Formula  Symmetry  Case  Theory  Bulk elastic modulus [GPa]  lab value
pyrite-type platinum diphosphide  Pa-3, #205  -  PET-MAD-S 1.6 (machine-learned potential)  160  -
Ba3V2O6  I4/mmm  -  MACE-MPA-0 (machine-learned potential)  78  -
MoNb2Si2  P4/mbm, #127  -  PET-OMat-S (machine-learned potential)  200  -
IrCoRhV  Pmmm, #47  -  MACE-MPA-0 (machine-learned potential)  272  -
Al2B2PAs3  Cm  -  PET-OMat-S (machine-learned potential)  93  -
InMg2N  R-3m, #166  -  DFT (PBEsol)  65  -
CdSiCl6  R-3, #148  -  DFT (r2SCAN)  34  -
Zn2BaCs2Te4  C2/m, #12  -  DFT (PBEsol)  17  -
Al3CuNiPtZr3  P-6, #174  -  DFT (PBEsol)  149  -
AlTa2  I4/mmm, #139  -  DFT (PBEsol)  173  -
HfLu2SrO6  R-3, #148  same cell size and shape as SrLa2HfO6  MACE-MPA-0+D3(BJ) (machine-learned potential)  80  -
MoCoAs2  P6_3/mmc, #194  -  hybrid DFT (HSE06)  195  -
alpha-oxygen  -  starting from the C2/m structure  BEEF-vdW  8  bulk modulus 3.6 GPa (at 8 K, from the isothermal compressibility)
Li5PTe  P4/mmm, #123  same cell size and shape as Li5PSe  PET-OMat-S (machine-learned potential)  52  -
AlCuCo  P3m1, #156  -  DFT (r2SCAN)  144  -
Mo4W3  Fmm2, #42  -  EAM (force field)  286  -
cubic CsPbBr3  Pm-3m  -  DFT (r2SCAN)  21  CsPbBr3 (orthorhombic perovskite, Pnma): bulk modulus 17.5 GPa (300 K, high-pressure synchrotron powder XRD)
cubic Laves phase Co2Nb  -  -  DFT (r2SCAN)  255  -
CuNi2Co3  C2/m, #12  -  SevenNet-0 (machine-learned potential)  190  -
ZnAu4Hf  F-43m, #216  -  DFT (PBEsol)  157  -
AlW4  I4/m  -  DFT (r2SCAN)  268  -
Ni2Co3Rh  Amm2, #38  -  DFT (r2SCAN)  227  -
PdFeS2  P-6m2, #187  -  hybrid DFT (HSE06)  71  -
Al3Sc6Cd2Mg  C2/m, #12  same cell size and shape as MgCd2Sc6In3  DFT (r2SCAN)  55  -